{"compound": "InGa2Al2As5", "space_group": "Cm", "system": "(010) surface, 8.2 Å film", "method": "PBE+D3(BJ)", "CBM depth below vacuum [eV]": 3.98}
{"compound": "monoclinic Hf2GeSi3N8", "space_group": "Pm, no. 6", "method": "PBEsol", "CBM effective mass [m_0]": 0.74}
{"compound": "indium(III) antimonide-I", "system": "(110) face, film 9.2 angstroms in thickness", "method": "rev-vdW-DF2", "CBM depth below vacuum [eV]": 4.06, "measured": "electron affinity = 4.59 eV (single crystal, (110) face, photoelectric threshold minus gap)"}
{"compound": "hexagonal La2O3", "space_group": "P-3m1", "method": "HSE06@PBE", "calculated maximum gap around the Fermi energy [eV]": 5.612, "calculated energy separation between the highest filled and lowest empty states [eV]": 5.612, "measured": "band gap = 5.9 eV"}
{"compound": "MnP-type platinum silicide", "method": "PBEsol", "mean atomic volume [Å^3/atom]": 14.9, "measured": "volume = 14.79 Å³/atom (diffraction)"}
{"compound": "rhombohedral SbGaSe2Te", "space_group": "R3m, no. 160", "system": "isolated sheet, 2L", "method": "PBE+D3(BJ)", "⟨d_NN⟩ [Å]": 2.762, "vertical distance between the top and bottom atoms [Å]": 16.08, "mean interlayer spacing ⟨d⟩ [Å]": 9.465}
{"compound": "brookite (titania)", "system": "(010) face, film 13.9 angstroms in thickness", "method": "HSE06", "calculated minimum direct band gap [eV]": 3.769, "measured": "bulk TiO2 (brookite, Pbca): band gap = 3.2 eV (direct)"}
{"compound": "scotlandite (lead(II) sulfite)", "method": "HSE06@PBE", "calculated minimum direct band gap [eV]": 4.375}